Simulation summary

BeTe2Zn (I-42d, No. 122) / hybrid DFT (HSE06) / formation energy: -0.5 eV/atom
Cd3Mg2S4Te (I-4m2, No. 119) / DFT (r2SCAN) / formation energy: -1.1 eV/atom
Zr2Ir (I4/mcm) / DFT (r2SCAN) / formation energy: -0.7 eV/atom
HgMg2Te3 (Cc, No. 9) / hybrid DFT (HSE06) / formation energy: -0.8 eV/atom
fergusonite lutetium niobate (C2/c, No. 15) / hybrid DFT (HSE06) / formation energy: -3.3 eV/atom
MgPt2Sn2 (Pmmn, No. 59) / r2SCAN+rVV10 / formation energy: -0.6 eV/atom
ErSrZn4 (P6/mmm, No. 191) / DFT (r2SCAN) / formation energy: -0.4 eV/atom
As4Rh4Sm3 (Immm, No. 71) / DFT (r2SCAN) / formation energy: -1.2 eV/atom
GeSSe (I212121, No. 24) / r2SCAN+rVV10 / formation energy: -0.3 eV/atom
Cu2Ga4Li (P4/mmm, No. 123) / DFT (r2SCAN) / formation energy: -0.2 eV/atom
Sc3RuB7 (Cmcm) / DFT (r2SCAN) / formation energy: -0.8 eV/atom
LiSbTe2 (R-3m) / r2SCAN+rVV10 / formation energy: -0.5 eV/atom
AlGaN2Ti4 (P-6m2, No. 187) / DFT (r2SCAN) / formation energy: -1.3 eV/atom
CdSb2O6 (P-31m) / DFT (r2SCAN) / formation energy: -1.5 eV/atom
LiSbYb (Pnma, No. 62) / r2SCAN+rVV10 / formation energy: -1.1 eV/atom
CV3 (Cmcm, No. 63) / DFT (r2SCAN) / formation energy: -0.4 eV/atom
O13Ti8 (R-3, No. 148) / r2SCANh / formation energy: -3.2 eV/atom
β-antimony trioxide / HSE06+D3 / formation energy: -1.3 eV/atom [experiment: formation enthalpy -709 kJ/mol (α, orthorhombic)]
GaLi2Pd (F-43m, No. 216) / DFT (r2SCAN) / formation energy: -0.5 eV/atom
Gd3O16V4Y (C222, No. 21) / r2SCAN+U / formation energy: -3.2 eV/atom
CaCo2Si2 (I4/mmm) / DFT (r2SCAN) / formation energy: -0.5 eV/atom
spinel NiRh2S4 / DFT (r2SCAN) / formation energy: -0.6 eV/atom
As2La4O9 (P1, No. 1) / r2SCANh / formation energy: -2.9 eV/atom
In2S3 (R-3c) / DFT (r2SCAN) / formation energy: -0.7 eV/atom [experiment: In2S3 (I41/amd): formation enthalpy -360 kJ/mol (298 K, thermochemical tables)]
Cu2In2MgS5 (C2221, No. 20) / DFT (r2SCAN) / formation energy: -0.8 eV/atom
AgBiW2O8 (silver bismuth tungstate) (C2/m, No. 12) / r2SCANh / formation energy: -1.9 eV/atom
CuPb3Zr5 (P63/mcm, No. 193) / DFT (r2SCAN) / formation energy: -0.4 eV/atom
Sc4BiS2 (Cmcm) / DFT (r2SCAN) / formation energy: -1.5 eV/atom
Ag2HfTe3 (C2/m, No. 12) / DFT (r2SCAN) / formation energy: -0.5 eV/atom
CaCu3O12Sn4 (Im-3, No. 204) / r2SCAN+U / formation energy: -1.8 eV/atom
Co4MnTh (P-6m2, No. 187) / DFT (r2SCAN) / formation energy: -0.1 eV/atom
NPtTi2 (Cmcm, No. 63) / DFT (r2SCAN) / formation energy: -1.5 eV/atom